Calculated properties

With DFT-r2SCAN, we obtain for HfFe4Co (F-43m) a mean atomic volume of 13.2 Å3/atom.
With DFT-r2SCAN, we obtain for BeHgSi2N4 (C222) a mean atomic volume of 15.3 Å3/atom.
Calculations on Pd8CuNiIn6 (I4/mmm) with DFT-r2SCAN yield a mean atomic volume of 16.3 Å3/atom.
With DFT-r2SCAN, we obtain for Fe3N8 (R-3m) (spins parallel) a mean atomic volume of 9.0 Å3/atom.
With r²SCAN+rVV10, we obtain for SrCaZr3O8 (Cm) a mean atomic volume of 14.7 Å3/atom.
Calculations on NiAs-type TiTe with r²SCAN+SOC yield a mean atomic volume of 21.3 Å3/atom. As measured, it has a volume of 20.34 Å³/atom (diffraction).
Calculations on CoGe2 (C2/m) (+3% biaxial strain in the (001) plane) with DFT-PBEsol yield a mean atomic volume of 14.5 Å3/atom.
Calculations on HfCoGe (Pnma) (-2.4% biaxial strain in the (001) plane) with DFT-r2SCAN yield a mean atomic volume of 14.5 Å3/atom.
With DFT-r2SCAN, we obtain for wolframite-type NiMoO4 (-2% biaxial strain in the (001) plane) a mean atomic volume of 10.2 Å3/atom.
With DFT-PBEsol, we obtain for Pb2SnZnTe4 (P4/mmm) (at 8 GPa) a mean atomic volume of 26.6 Å3/atom.
With DFT-r2SCAN, we obtain for La4Sn3 (R-3) a mean atomic volume of 34.2 Å3/atom.
Calculations on Ta2NbMo3 (I4/mmm) (-2.25% biaxial strain in the (001) plane) with MACE-MPA-0 (machine-learned potential) yield a mean atomic volume of 16.4 Å3/atom.
With r²SCAN+rVV10+SOC, we obtain for ScInS2 (P6_3/mmc) (+0.5% biaxial strain in the (10-10) plane) a mean atomic volume of 22.3 Å3/atom.
Calculations on ordered Sn0.2Si0.8 (I-4m2) (+2% biaxial strain in the (001) plane) with DFT-PBEsol yield a mean atomic volume of 23.1 Å3/atom.
With DFT-PBEsol, we obtain for HfZrTi2Pd2 (I4/mmm) (I4/mmm order with 100% unlike pairs) a mean atomic volume of 17.3 Å3/atom.
Calculations on ordered In0.25Al0.75P (Amm2) (-2% biaxial strain in the (100) plane) with GFN1-xTB (tight binding) yield a mean atomic volume of 22.2 Å3/atom.
With SevenNet-0 (machine-learned potential), we obtain for K2SrPbGe2O7 (P3) a mean atomic volume of 19.0 Å3/atom.
With DFT-r2SCAN, we obtain for ordered Ta0.25Nb0.75Fe2 (R3m) (spins ferromagnetic) a mean atomic volume of 13.6 Å3/atom.
With MACE-MPA-0 (machine-learned potential), we obtain for CrN (I4/mmm) (-1% uniaxial strain along [100]) a mean atomic volume of 8.6 Å3/atom. In the lab, unstrained CrN (Fm-3m) shows a volume of 8.92 Å³/atom (diffraction).
With DFT-PBEsol, we obtain for Zn3HfRh8 (P3m1) a mean atomic volume of 15.0 Å3/atom.
Calculations on NaIn3 (Pm-3m) with SevenNet-l3i5 (machine-learned potential) yield a mean atomic volume of 26.5 Å3/atom.
With DFT (LDA), we obtain for CaAl2 (R-3m) (remark: doubtful: it relaxed to a cell whose proportions differ from the given one's by over 8%) a mean atomic volume of 22.3 Å3/atom. Experiment gives CaAl2 (Fd-3m) a volume of 21.49 Å³/atom (diffraction).
With vdW-DF3-opt2, we obtain for C10H8 (P21/c) a mean atomic volume of 9.1 Å3/atom. Measurements on it find a volume of 10.22 Å³/atom (173 K, diffraction).
With PET-OMat-S (machine-learned potential), we obtain for NiRhPdGa (F-43m) a mean atomic volume of 13.6 Å3/atom.